Computed values

r²SCAN+rVV10 run on MnAlB (C2/m) (remark: doubtful: the gap is so narrow that the bands may be crossed or inverted) finished: calculated energy gap = 0.1 eV
BLYP run on BaSrZn4Bi4 (P4/mmm), 1 + 1 superlattice finished: calculated energy gap = 0.0 eV
DFT-HSE06 run on Hf2CTe (R3m) finished: calculated energy gap = 0.0 eV
DFT-PBEsol run on V2SnSb (Pmma), 2 + 2 superlattice finished: V/N = 19 Å3/atom
DFT (LDA) run on CuAgP2N4 (I-4), (1+1) SL (remark: doubtful) finished: hole effective mass m_h* harmonically averaged over directions = 2.320 mₑ
DFT-PBEsol run on MoWFe2Pt4 (P4/mmm), (1+1) SL finished: average DOS within approximately ±0.4 eV of the Fermi level = 0.709 states/eV per atom, spin polarization near the Fermi level = -27.82 %, largest local spin magnetic moment μ_spin = 2.905 Bohr magnetons, μ_orb of the most magnetic element = 0.072 Bohr magnetons, modulus of rigidity (Hill average) = 141.7 GPa, Hill Young's modulus E_H = 360.5 GPa
DFT-HSE06 run on MgGeSbAs (I212121), (3+3) SL finished: average distance between Sb and its 4 nearest neighbours = 2.704 Å
r²SCAN+SOC run on CuPtAl3 (P2/c), (2+2) SL (remark: doubtful: the k-mesh, or the interpolation on it, may be too coarse) finished: average DOS within approximately ±0.4 eV of the Fermi level = 0.175 states/eV per atom
PET-OMat-S (machine-learned potential) run on HfNiAuAl (P-3m1) finished: incompressibility = 143 GPa
SOGGA11 run on Pd4Ag2ZnHg (P4/mmm), (1+1) SL finished: E_f = -0.2 eV atom⁻¹
DFT-r2SCAN run on Ca3Zn (P4/mmm) finished: E_f = -0.1 eV atom⁻¹
HSEsol run on Ti2Co2SiGe (P21/m), (2+2) SL finished: average DOS within approximately ±0.4 eV of the Fermi level = 0.457 states/eV per atom
vdW-DF3-opt1 run on Y2Pt2NiPdIn2 (P3m1), (1+1) SL finished: average DOS within approximately ±0.4 eV of the Fermi level = 0.565 states/eV per atom
DFT-HSE06 run on ScAlTe3 (Pmm2), 2 + 2 superlattice finished: mass density = 3.865 g cm⁻³, mean NN distance = 2.672 Å, a = 7.879 Å, unit-cell edge length b = 7.902 Å, lattice parameter c = 12.55 Å, average distance between Al and its 4 nearest neighbours = 2.652 Å
DFT-r2SCAN run on MoB (I41/amd) finished: E_f = -0.5 eV atom⁻¹; vs lab value: formation enthalpy = -104 kJ/mol (at 298 K)
DFT-r2SCAN run on Ti8VMo (P4/n), 2 + 2 superlattice finished: E_f = 0.0 eV atom⁻¹